With r2SCAN+rVV10, we obtain for tetragonal ScZr2Sb (I-4) a volume of 23.1 Å³/atom.
Calculations on monoclinic Sc6As5Te (C2/m) with r2SCAN+rVV10 yield a volume of 21.1 Å³/atom.
Calculations on monoclinic Li5GeP3 (C2/c) with r2SCAN yield a volume of 16.6 Å³/atom.
Measurements on Ba3Si2B6O16 (P-1) find a volume of 11.49 Å³/atom (298 K, diffraction). Calculations on Ba3Si2B6O16 (P-1) with r2SCAN+rVV10 yield a volume of 11.3 Å³/atom.
Calculations on tetragonal Ba8Sr8Ti15GeO48 (I4mm) with r2SCANh yield a volume of 12.3 Å³/atom.
Calculations on monoclinic Cu2CdSiSeS3 (Cm) with r2SCAN+rVV10 yield a volume of 19.6 Å³/atom.
As measured, MgTe2 (Pa-3) has a volume of 28.89 Å³/atom (diffraction). Calculations on pyrite-type magnesium ditelluride with r2SCAN+rVV10 yield a volume of 29.2 Å³/atom.
Measurements on WIr3 (P63/mmc) find a volume of 14.35 Å³/atom (diffraction). With r2SCAN+rVV10, we obtain for D019 WIr3 (P6_3/mmc) a volume of 14.3 Å³/atom.
Calculations on cubic VNi12Ge3 (Im-3m) with r2SCAN yield a volume of 11.0 Å³/atom.
With r2SCAN, we obtain for hexagonal ScCoGe (P-62m) a volume of 15.6 Å³/atom.
Calculations on tetragonal Cu2MgSnTe4 (I-42m) with r2SCAN+rVV10 yield a volume of 29.6 Å³/atom.
Calculations on monoclinic CaRh3P2 (C2/m) with r2SCAN yield a volume of 15.4 Å³/atom.